Calculated properties

DFT-r2SCAN gives orthorhombic MgAg3Zn2 (space group Cmmm, no. 65) a resistivity times mean free path along worst axis of 12.3 ×10⁻¹⁶ Ω m².
r2SCAN + SOC predicts that (NH3OH)2TiF6·2H2O (space group P21/c) has a valence spin splitting of 0.00 meV, a valence spin splitting coefficient α of 0.00 eV Å, a conduction spin splitting of 0.00 meV and a conduction spin splitting coefficient α of 0.00 eV Å.
DFT-r2SCAN gives tetragonal NiCuZnAl (space group P4mm, no. 99) a plasma frequency of 7.55 eV, a rms Fermi velocity of 9.07 ×10⁵ m/s, a resistivity times mean free path of 7.96 ×10⁻¹⁶ Ω m², a lowest plasma frequency of 7.53 eV, a highest plasma frequency of 7.61 eV and a resistivity times mean free path along best axis of 7.84 ×10⁻¹⁶ Ω m².
DFT-r2SCAN gives monoclinic Ba2In2Sn (space group C2/m, no. 12) a plasma frequency of 2.06 eV, a rms Fermi velocity of 4.03 ×10⁵ m/s, a resistivity times mean free path of 48.6 ×10⁻¹⁶ Ω m², a lowest plasma frequency of 1.02 eV, a highest plasma frequency of 2.97 eV and a resistivity times mean free path along best axis of 23.3 ×10⁻¹⁶ Ω m².
r2SCAN+U gives triclinic RaCuP2O7 (space group P-1, no. 2) a net magnetic moment of 0.0 μB/atom.
DFT-r2SCAN predicts that tetragonal RaAgF4 (space group I4/mcm, no. 140) has a volume of 19 Å³/atom.
DFT-r2SCAN predicts that Nb4InC2O (space group P-6m2) has a resistivity times mean free path along worst axis of 53.5 ×10⁻¹⁶ Ω m².
DFT-r2SCAN predicts that monoclinic Y3Pt4Ge2 (space group C2/m, no. 12) has a theoretical band gap of 0.0 eV.
r2SCAN+rVV10 gives Ba2CuAuSb2 (space group P-6m2) a permittivity at 633 nm (ε1) of 14 and a permittivity at 633 nm (ε2) of 23.
DFT-r2SCAN gives Ni8Rh2Ge (space group C2/m) a states at the Fermi level per eV per atom of its element (Ni 3d) of 0.99, a states at the Fermi level per eV per atom of its element (Rh 4d) of 1.23, a states at the Fermi level per eV per atom of its element (Ge 4s) of 0.083 and a states at the Fermi level per eV per atom of its element (Ge 4p) of 0.21.
DFT-r2SCAN gives monoclinic Zn(H2PO2)2·H2O (space group P2_1/c, no. 14) a shear modulus of 12.5 GPa, a Young's modulus of 33.5 GPa, a Poisson ratio of 0.34, a density of 2.47 g/cm³, a hydrostatic bulk modulus of 34.2 GPa and a universal anisotropy index of 2.6.
r2SCAN+rVV10 gives orthorhombic Ba3Pd2P2 (space group Immm, no. 71) (remark: metallic, and in good metals electrons carry most of the heat) a bulk over shear modulus of 2.42, a longitudinal sound speed of 3.55 km/s, a transverse sound speed of 1.83 km/s, a mean sound speed of 2.05 km/s, a Debye temperature of 203 K and a minimum lattice thermal conductivity of 0.44 W/(m K).
r2SCAN+U shifted to the HSE06 gap predicts that NiCO3 (space group Pnma) has a refractive index at 589 nm (along a) of 1.71, a refractive index at 589 nm (along b) of 1.90 and a refractive index at 589 nm (along c) of 1.86. In experiments on NiCO3 (R-3c), the refractive index is 1.913 (powder, at 589 nm, in the basal plane, grain immersion in white light). In experiments on NiCO3 (calcite type, R-3c), the refractive index is 1.721 (at 589 nm, along c).
DFT-r2SCAN predicts that tetragonal Ni5Pt (space group P4/mmm, no. 123) has a unscreened plasma energy of free electrons of 6.94 eV, a least unscreened plasma energy over polarisations of 6.25 eV, a plasmonic quality −ε1/ε2 at 633 nm of 0.81, a sunlight absorbed by an opaque piece of 25 %, a daylight through a 10 nm film of 19 % and a width of hyperbolic range of 0.00 eV.
DFT-r2SCAN predicts that orthorhombic TiV3C (space group Pnma, no. 62) has a nearest neighbours (V–C) of 2.18 Å and a nearest neighbours (Ti–C) of 2.34 Å.
DFT-r2SCAN gives Ag2RhIn (space group P4/mmm) a colour CIELAB (L*) of 75, a colour CIELAB (a*) of 1, a colour CIELAB (b*) of 0.00 and a colour CIELAB (C*) of 1.
DFT-r2SCAN predicts that tetragonal Sc5Zn4Al (space group P4/mmm, no. 123) has a plasma frequency of 3.79 eV, a rms Fermi velocity of 3.94 ×10⁵ m/s, a resistivity times mean free path of 14.8 ×10⁻¹⁶ Ω m², a lowest plasma frequency of 3.39 eV, a highest plasma frequency of 3.97 eV and a resistivity times mean free path along best axis of 13.1 ×10⁻¹⁶ Ω m².
DFT-r2SCAN predicts that cubic HfTaFeCo (space group F-43m, no. 216) has an interband ε2 (0.5 eV) of 64, an interband ε2 (0.75 eV) of 28, an interband ε2 (1 eV) of 19, an interband ε2 (1.25 eV) of 17, an interband ε2 (1.5 eV) of 16 and an interband ε2 (2 eV) of 22.
r2SCAN + SOC gives MgCdCl4 (space group C2/m) a r2SCAN gap with the coupling of 4.63 eV.
DFT-r2SCAN predicts that orthorhombic Ti6AuGa5 (space group Immm, no. 71) has a net magnetic moment of 0.0 μB/atom.
DFT-r2SCAN gives Ti3VMo (space group C2/m) a nearest neighbours (Ti–Mo) of 2.63 Å, a nearest neighbours (V–Mo) of 2.67 Å and a nearest neighbours (Ti–V) of 2.73 Å.
DFT-r2SCAN predicts that orthorhombic Ru3PtAl4 (space group Pmmm, no. 47) has a resistivity times mean free path along worst axis of 13.8 ×10⁻¹⁶ Ω m².
DFT-r2SCAN gives trigonal BaZn2V2O8 (space group P-3, no. 147) an electron density of states mass of 14 m_e, an effective density of conduction states at 300 K of 1.3e+21 per cm³, a distance to the next conduction band of 0.00 eV, a hole mass of 6.8 m_e, a hole density of states mass of 13 m_e and an effective density of valence states at 300 K of 1.2e+21 per cm³.
DFT-r2SCAN gives orthorhombic Ca3Cu2Al3 (space group Pnma, no. 62) a resistivity times mean free path along worst axis of 27.3 ×10⁻¹⁶ Ω m².
r2SCAN+U predicts that triclinic KCeCu2Cl8 (space group P-1, no. 2) has a mean electron effective mass of 10.00 m_e.
DFT-r2SCAN gives Fe2PdPt4Cu (space group P4mm) an electrons per atom (filled shells, Fe 3d) of 6.5, a band centre from the Fermi level (filled shells, Fe 3d) of -3.40 eV, an electrons per atom (filled shells, Pd 4d) of 9.3, a band centre from the Fermi level (filled shells, Pd 4d) of -2.62 eV, an electrons per atom (filled shells, Pt 5d) of 9.0 and a band centre from the Fermi level (filled shells, Pt 5d) of -3.43 eV.
DFT-r2SCAN predicts that monoclinic Ba3Pt2Ag4 (space group C2/m, no. 12) has a mean interband ε2 from 800 to 2500 nm of 15.
r2SCAN+rVV10 predicts that monoclinic InGeF3 (space group Cm, no. 8) has an electrons per atom (filled shells, Ge 4p) of 1.0, a band centre from the valence band top (filled shells, Ge 4p) of -4.29 eV, an electrons per atom (filled shells, F 2p) of 5.6 and a band centre from the valence band top (filled shells, F 2p) of -5.09 eV.
DFT-r2SCAN predicts that Ti2Rh5Ga (space group Pbam) has a formation energy of -0.8 eV/atom.
DFT-r2SCAN gives TlHgVO5 (space group C2/c) a mean Bader charge (Tl) of 1.76 e, a mean Bader charge (Hg) of 1.14 e, a mean Bader charge (V) of 2.25 e and a mean Bader charge (O) of -1.03 e.
DFT-HSE06 predicts that tetragonal CsCoBr4 (space group I4_122, no. 98) has a theoretical band gap of 2.3 eV.
DFT-r2SCAN gives rhombohedral Na2SrPbF6 (space group R3, no. 146) a r2SCAN gap without the coupling of 5.26 eV.